{"formula": "LaCa7", "sg": "P-6m2", "case": "(0001)-plane biaxial strain: -2%", "xc": "WC", "electronic density of states near the Fermi level (within about 0.2 eV) [states/eV per atom]": 1.534, "strain energy [meV per atom]": 5.590, "average in-plane stress (σxx + σyy)/2 (tensile > 0) [GPa]": -1.223}
{"formula": "D023 Al3Zr", "sg": "I4/mmm", "case": "at 8 gigapascals", "xc": "r²SCAN", "average volume per atom [Å³ per atom]": 16, "lab value": "Al3Zr (I4/mmm) at ambient pressure: volume 17.26 Å³/atom (diffraction)"}
{"formula": "AlVSe4", "sg": "I-4", "case": "+2.4% biaxial strain in the (001) plane, other dimensions held", "xc": "PET-OMAD-S+D3(BJ) (machine-learned potential)", "strain energy [meV per atom]": 4.531, "average in-plane stress (σxx + σyy)/2 (tensile > 0) [GPa]": 1.179}
{"formula": "RbMnTe2", "sg": "I-4m2", "case": "-1.5% biaxial strain in the (001) plane", "xc": "PET-OMat-S (machine-learned potential)", "average volume per atom [Å³ per atom]": 35}
{"formula": "BiSnMn", "sg": "Fmmm", "case": "(010)-plane biaxial strain: -1.5%", "xc": "WC", "net magnetization [μ_B/atom]": 1.0}
{"formula": "ZrPtGe", "sg": "F-43m", "xc": "GGA-PBE", "remark": "without LO-TO splitting", "top zone-centre optical mode [cm-1]": 201}
{"formula": "cubic perovskite SnPbO3", "xc": "r²SCAN", "average volume per atom [Å³ per atom]": 13, "lab value": "SnPbO3 (Fd-3m): volume 15.39 Å³/atom (diffraction)"}
{"formula": "ordered W0.25Mo0.75Te2", "sg": "Imm2", "case": "at 4.5 gigapascals", "xc": "optB88-vdW", "reciprocal of the direction-averaged inverse hole effective mass [m_e]": 1.203}